Simulation summary

## β-tungsten oxide (W10O29)
r2SCANh results
net moment: 0.00 μB per atom

## rutile manganese difluoride (space group P42/mnm)
optB88-vdW results
remark: in its own antiferromagnetic order
net moment: 0.00 μB per atom

## MoI2 (space group Cmce)
LAK results
net moment: 0.00 μB per atom

## Ba2YCu4O8 (space group Cmmm)
vdW-DF2 results
net moment: 0.00 μB per atom

## CrF2 (space group P21/c)
revPBE results
remark: in its own antiferromagnetic order
net moment: 0.00 μB per atom

## Mn3B4 (space group Immm)
rev-vdW-DF2 results
net moment: 0.29 μB per atom

## 1T-ferrous iodide
MS2 results
net moment: 0.00 μB per atom

## Eu3Fe5O12 (space group Ia-3d)
BLYP results
net moment: 1.15 μB per atom
experiment: saturation moment per atom = 0.139 μB (garnet)

## Fe3Al (space group Fm-3m)
rev-vdW-DF2 results
net moment: 1.47 μB per atom
experiment: saturation moment per atom = 1.3 μB

## AgCs2F4 (space group Cmce)
revPBE results
net moment: 0.14 μB per atom
experiment: saturation moment per atom = 0.1286 μB (saturation magnetization)

## europium(II) oxide (space group Fm-3m)
HSE06 results
net moment: 3.50 μB per atom
experiment: saturation moment per atom = 3.5 μB (cubic)

## inverse Heusler CoFe2Si (space group F-43m)
PBEsol results
net moment: 1.22 μB per atom
experiment: saturation moment per atom = 1.3 μB (polycrystal, 1.8 K, SQUID magnetometry)

## beta-Ti3Au (space group Pm-3n)
MS2 results
net moment: 0.00 μB per atom

## rock-salt vanadium monoxide (space group Fm-3m)
PBE0 results
remark: in its own antiferromagnetic order
net moment: 0.00 μB per atom

## D88 pentatitanium trisilicide
r2SCAN-L results
net moment: 0.00 μB per atom

## orthorhombic heptachromium tricarbide
r2SCAN+D3 results
remark: in its own antiferromagnetic order
net moment: 0.00 μB per atom

## kosmochlor (CrNaSi2O6)
r2SCAN0 results
net moment: 0.30 μB per atom

## manganese germanium diphosphide chalcopyrite
HSEsol results
remark: in its own antiferromagnetic order
net moment: 0.00 μB per atom

## Ga4Mn (space group Im-3m)
HSE06+D3 results
remark: in its own antiferromagnetic order
net moment: 0.00 μB per atom

## Mn3O4 (space group I41/amd)
optB88-vdW results
remark: in its own antiferromagnetic order
net moment: 0.00 μB per atom
experiment: saturation moment per atom = 0.264 μB (body-centred tetragonal)

## L12 PtFe3
revPBE+D3 results
net moment: 2.07 μB per atom
experiment: saturation moment per atom = 2.15 μB

## GdK3F6 (space group P21/c)
BLYP results
net moment: 0.70 μB per atom

## MgFe2O4 (space group Imma)
BEEF-vdW results
net moment: 0.00 μB per atom
experiment: MgFe2O4 (spinel, Fd-3m): saturation moment per atom = 0.157 μB (extrapolated to 0 K)

## Ti3SiC2 (space group P63/mmc)
revTPSS results
net moment: 0.00 μB per atom